DFT results

| crystal | space group | case | theory | remark | result | experiment |
|---|---|---|---|---|---|---|
| TiSi2-type RuAl2 | - | - | rev-vdW-DF2 | without LO-TO splitting | maximum zone-center phonon frequency (no LO-TO splitting) 457 cm⁻¹ | - |
| As1 B3 P1 Sb1 | P3m1 | +1.6% strain along the [0001] axis, no transverse cell relaxation | hybrid DFT (HSE06) | - | theoretical band gap 1.04 eV | - |
| defect chalcopyrite manganese selenogallate | - | - | WC | - | largest on-site spin moment 4.055 μB | ordered moment = 4.8 μB (for Mn, neutron powder diffraction at 4.2 and 3 K) |
| Cu3 Nb1 | P63/mmc | - | r²SCAN+SOC | - | cell volume per atom 13.3 Å³/atom | - |
| Ca1 I4 Tl2 | C2/m | at 2 GPa | DFT (PBEsol) | - | min. optical phonon freq. at Γ (imag. as negative) 21.24 cm⁻¹; mean clamped-ion dielectric constant 6.120; long-wavelength index of refraction (isotropic average) 2.474 | - |
| Al1 Cu1 Nb1 Ni1 | P63mc | - | DFT (PBEsol) | - | average DOS within approximately ±0.2 eV of the Fermi level 0.515 states/eV per atom; Hill shear modulus 88.91 GPa; Hill Young's modulus EH 229.2 GPa; elastic stiffness constant C11 296.1 GPa; elastic stiffness constant C12 123.8 GPa; elastic stiffness constant C13 115.2 GPa | - |
| C3 Si1 Ti1 V1 | P3m1 | sheared by +3.6% between the [11-20] and [1-100] axes | PET-OMAD-S (machine-learned potential) | without LO-TO splitting | maximum zone-center phonon frequency (no LO-TO splitting) 779 cm⁻¹ | - |
| Lu1 N3 Zr2 | P-3m1 | - | DFT (PBEsol) | - | min. optical phonon freq. at Γ (imag. as negative) 122.8 cm⁻¹ | - |
| Au1 Ba1 In5 | P4/mmm | - | AM05 | - | E_form -0.28 eV/atom | - |
| Au1 Hf1 Sc2 | P4/mmm | - | DFT (r2SCAN) | - | min. optical phonon freq. at Γ (imag. as negative) 78.17 cm⁻¹ | - |
| C1 N3 Ta2 W2 | P3m1 | - | DFT (r2SCAN) | - | intrinsic resistivity at 300 K 60.3 μΩ-cm | - |
| As2 Ba2 Cu1 Li1 | P-6m2 | - | PET-MAD-S 1.6+D3(BJ) (machine-learned potential) | - | bulk elastic modulus 48 GPa | - |